DFT results

1. NaScSe2 [P6_3/mmc], fixed NaScS2 cell: TM theoretical smallest direct gap 1.958 eV
2. CdAl2SiO6 [R3]: HSE06 theoretical smallest direct gap 5.469 eV
3. MgSc2O4 [Cmce], fixed MgLu2O4 cell: HSE06 theoretical smallest direct gap 4.889 eV
4. Ga2Al2NP3 [Cm]: HSE06 theoretical smallest direct gap 1.179 eV
5. CsRb3Cd4O2Se4 [P1]: HSE06 theoretical smallest direct gap 2.424 eV
6. C14H12Br4 [P-1], at a pressure of 1.5 GPa: PBEsol+D3 theoretical smallest direct gap 2.570 eV
7. MgZnMo2O8 [P2]: AM05 theoretical smallest direct gap 2.329 eV
8. In2Al2BP5 [Cm], under biaxial strain of +2.4% in the (010) plane: SCAN+rVV10 theoretical smallest direct gap 1.055 eV
9. C10H2F4O2Se [P-1]: r2SCANh theoretical smallest direct gap 3.968 eV
10. C6H5NO3 [P2_1/m], at a pressure of 1 GPa: LMBJ theoretical smallest direct gap 3.360 eV
11. C54H58Ge2 [P-1]: HSE06+D3(BJ) theoretical smallest direct gap 1.133 eV, hole mass (harmonic mean over directions) 1.554 m_e
12. rhombohedral Sb2Te3 [R-3m], +1.12% shear strain between [1-100] and [0001]: HSE06+D3 theoretical smallest direct gap 0.372 eV, energy relative to the unstrained cell 0.264 meV/atom, shear stress 0.230 GPa
13. GaP [Pa-3]: HSE06 theoretical smallest direct gap 0.904 eV; vs measured: GaP (zincblende, F-43m): smallest direct gap 2.8 eV (Γ15v to Γ1c)
14. BeTe [F-43m], under +4.5% shear between [110] and [001]: HSE06 theoretical smallest direct gap 3.938 eV, energy relative to the unstrained cell 7.540 meV/atom, shear stress 2.405 GPa; vs measured: unstrained BeTe (zinc blende, F-43m): smallest direct gap 4.1 eV (300 K, optical reflection)
15. PbGe2Cl6 [C2/m], -1% [100] uniaxial strain: HSE06 theoretical smallest direct gap 3.676 eV, hole mass (harmonic mean over directions) 2.456 m_e
16. AcLaTl2Te3Se [C2/m], under biaxial strain of -1% in the (001) plane: HSE06 theoretical smallest direct gap 1.946 eV, hole mass (harmonic mean over directions) 0.279 m_e, energy relative to the unstrained cell 1.216 meV/atom, mean in-plane stress, positive in tension -0.512 GPa
17. Bi2In2Te3S3 [Pm]: sX-LDA theoretical smallest direct gap 0.888 eV
18. hexagonal Li3Sb [P6_3/mmc], under biaxial strain of +2.4% in the (0001) plane: PBE0@PBE theoretical smallest direct gap 3.064 eV; vs measured: Li3Sb (Fm-3m): smallest direct gap 3.1 eV (film, optical)
19. Pb2Hf2ZrO8 [C2/m], at 15 GPa: HSE06 theoretical smallest direct gap 4.354 eV, median energy of the optical transitions 8.826 eV
20. ScAuLiAl [F-43m]: BLYP theoretical smallest direct gap 1.038 eV
21. C2H2Cl4 [P2_1/c]: r2SCAN+rVV10 theoretical smallest direct gap 5.587 eV
22. RuO4 [C2/c], under biaxial strain of +2% in the (001) plane: CAM-B3LYP theoretical smallest direct gap 6.967 eV
23. LuAlH6 [R-3m], at a pressure of 2 GPa: LDA theoretical smallest direct gap 2.512 eV
24. Cu4I3Cl [P-43m], under biaxial strain of -0.5% in the (001) plane: r2SCAN theoretical smallest direct gap 1.359 eV
25. Ru2Ge3 [R-3c], under biaxial strain of +0.5% in the (10-10) plane: HSE06 theoretical smallest direct gap 1.091 eV, energy relative to the unstrained cell 0.731 meV/atom, mean in-plane stress, positive in tension 1.405 GPa; vs measured: unstrained Ru2Ge3 (high-temperature, P-4c2): band gap 0.34 eV (thermal gap)
26. Ga2PN [Pmc2_1]: TPSS theoretical smallest direct gap 0.243 eV
27. CsBe4P3 [P4/mmm]: revTPSS theoretical smallest direct gap 0.838 eV
28. palmierite-type Sr3V2O8, under biaxial strain of +1.5% in the (0001) plane: B1WC theoretical smallest direct gap 5.363 eV; vs measured: unstrained Sr3V2O8 (rhombohedral, R-3m): optical gap 3.85 eV (fundamental absorption boundary, optical absorption)
29. Pb4As2O [I4mm], fixed Ba4As2O cell: evGW0@r2SCAN theoretical smallest direct gap 0.447 eV
30. Pb3SnS4 [C2/c], -1.5% uniaxial strain along [001]: r2SCAN theoretical smallest direct gap 0.174 eV
31. C6H6N4O2 [P-1]: r2SCAN+rVV10 theoretical smallest direct gap 2.751 eV
32. Sn4HfZr3S12 [Pm]: HSE06 theoretical smallest direct gap 1.736 eV